## CaMg2Bi2 (#164)
vdW-DF3-opt2 results
average volume per atom: 29.7 Å^3/atom
lab value: volume 29.76 Å³/atom (diffraction)

## elpasolite cesium silver indium chloride
revPBE results
a-axis lattice constant: 10.908 Å
lab value: a = 10.47 Å (cubic double perovskite (elpasolite), 300 K, powder XRD)

## inverse spinel nickel ferrite (#74)
r2SCAN0 results
heat of formation: -2.04 eV/atom
lab value: NiFe2O4 (alloy, Fd-3m): formation enthalpy -1071 kJ/mol, or -1.585 eV/atom (298.15 K, assessed experimental thermochemistry)

## NaCl-type thorium monocarbide
LDA results
a-axis lattice constant: 5.265 Å
lab value: a = 5.34 Å (fcc)

## Heusler Ni2MnSn (Fm-3m)
PBE results
heat of formation: -0.15 eV/atom
lab value: formation enthalpy -118.8 kJ/mol (298 K, direct reaction calorimetry)

## monoclinic double perovskite strontium yttrium niobate
revPBE results
heat of formation: -2.94 eV/atom

## alpha-sodium iridate
LAK results
heat of formation: -1.48 eV/atom

## α-germanium monosulfide
r²SCAN results
atomisation energy per atom: 3.66 eV/atom
lab value: cohesive energy 715 kJ/mol (heats of formation)

## tetragonal potassium bifluoride
HSE06+D3 results
heat of formation: -2.43 eV/atom
lab value: formation enthalpy -927.7 kJ/mol (298.15 K)

## SrIn2As2 (P63/mmc)
HSE06 results
heat of formation: -0.73 eV/atom

## La3CuGeSe7 (#173), using the r2SCAN-rVV10 relaxed structure
r2SCAN0 results
calculated band gap: 3.02 eV
lab value: band gap 2.0 eV (hexagonal, approximate value)

## chalcopyrite TlCuSe2
HSE06+D3 results
calculated band gap: 0.00 eV